niobium tungsten sulfide (NbW3S8) (#8), -3% uniaxial deformation along [010]
functional: rev-vdW-DF2
mean atomic volume: 18 Å3/atom

manganese nickel indium antimonide (Mn2Ni4InSb) (#166), (0001)-plane biaxial strain: -0.5%
functional: PET-OMat-S (machine-learned potential)
mean atomic volume: 14 Å3/atom

Ba2SnTiO6 (Fm-3m), +2% biaxial strain in the (001) plane
functional: PBE
mean atomic volume: 14 Å3/atom

tantalum vanadium oxide (TaVO5) (#6), under 1.5 GPa pressure
functional: PBE
mean atomic volume: 13 Å3/atom
lab value: TaVO5 (Pnma) at ambient pressure: volume 16.19 Å³/atom (diffraction)